Task: estimate the AM05 result for trigonal Zr3CrAl2C2 in #156.
Answer: total magnetic moment per atom 0.12 μ_B/atom

Task: estimate the DFT-PBEsol result for rhombohedral Mn2Fe3Pt3 in #160 (at 6 gigapascals).
Answer: total magnetic moment per atom 0.00 μ_B/atom

Q: What does DFT-PBEsol give for hexagonal Fe2Ni7 in #189 ((10-10) biaxial strain, ε∥ = +2.4%, ε⊥ = 0)?
A: The total magnetic moment per atom is 1.08 μ_B/atom.

In the lab, Fe3N (P6322) shows a saturation moment per atom of 1.5 μB (spontaneous magnetisation).
Q: What does vdW-DF2 give for hexagonal Fe3N in #182 (parallel spin alignment)?
A: The total magnetic moment per atom is 1.55 μ_B/atom.

Task: estimate the WC result for hexagonal Fe3As in #194 (parallel spin alignment).
Answer: total magnetic moment per atom 1.57 μ_B/atom

Task: estimate the vdW-DF-cx result for monoclinic MoTiTe4 in #10 (same cell size and shape as HfTiTe4).
Answer: total magnetic moment per atom 0.25 μ_B/atom

In the lab, PuPt (CrB type, Cmcm) shows a saturation moment per atom of 0.1 μB (approximate, magnetization).
Q: What does LDA (VWN) give for cubic PuPt in #221?
A: The total magnetic moment per atom is 2.67 μ_B/atom.

Task: estimate the DFT-r2SCAN result for CoTaMo4 in Cmmm.
Answer: total magnetic moment per atom 0.40 μ_B/atom

Q: What does DFT-r2SCAN give for orthorhombic TaNb5Co4Ni2 in #44?
A: The total magnetic moment per atom is 0.35 μ_B/atom.

Task: estimate the BEEF-vdW result for Mn5CoSi6 in Immm (remark: not the ground state).
Answer: total magnetic moment per atom 0.72 μ_B/atom

Q: What does DFT-r2SCAN give for AlB2-type CrB2 ((0001) biaxial strain, ε∥ = +3%, ε⊥ = 0)?
A: The total magnetic moment per atom is 0.71 μ_B/atom.

Q: What does DFT-r2SCAN give for trigonal LaRh2O6 in #162 (+2.4% equibiaxial strain in (10-10))?
A: The total magnetic moment per atom is 0.33 μ_B/atom.

Q: What does BEEF-vdW give for tetragonal Sr3V2Se7 in #139 (at 1.5 gigapascals)?
A: The total magnetic moment per atom is 0.18 μ_B/atom.

Q: What does DFT-r2SCAN give for monoclinic RuCo2Pt5Ni2 in #10?
A: The total magnetic moment per atom is 0.85 μ_B/atom.

Q: What does DFT-r2SCAN give for orthorhombic Ti2Cu3 in #63?
A: The total magnetic moment per atom is 0.29 μ_B/atom.

Q: What does BEEF-vdW give for Co4Pd4PtRu4 in I4/m?
A: The total magnetic moment per atom is 0.55 μ_B/atom.

Q: What does DFT-r2SCAN give for rhombohedral KTlMnSnI6 in #146?
A: The total magnetic moment per atom is 0.50 μ_B/atom.

Q: What does PBEsol+SOC give for trigonal RbFeGaF6 in #149 (shear strain of +3.6% between the [0001] and [1-100] directions)?
A: The total magnetic moment per atom is 0.44 μ_B/atom.

Task: estimate the HSEsol result for monoclinic NiWO4 in #13 (↑↑↓↓ spin order).
Answer: total magnetic moment per atom 0.00 μ_B/atom

Q: What does N12 give for BaTaCoO6 in P312 (spins up-up-down)?
A: The total magnetic moment per atom is 0.07 μ_B/atom.

Q: What does HISS give for cubic TaCo2 in #227 (+1.5% equibiaxial strain in (001))?
A: The total magnetic moment per atom is 1.13 μ_B/atom.

Task: estimate the HISS result for orthorhombic Co7Ni5 in #25 (+3% strain along the [001] axis, no transverse cell relaxation).
Answer: total magnetic moment per atom 1.60 μ_B/atom

Task: estimate the DFT-HSE06 result for rhombohedral La2FeRhO6 in #148.
Answer: total magnetic moment per atom 0.50 μ_B/atom

Task: estimate the DFT-HSE06 result for orthorhombic Co2AgCu in #51 (remark: doubtful: the cells may be in different spin or electronic states, so their differences needn't come from the stated change).
Answer: total magnetic moment per atom 1.01 μ_B/atom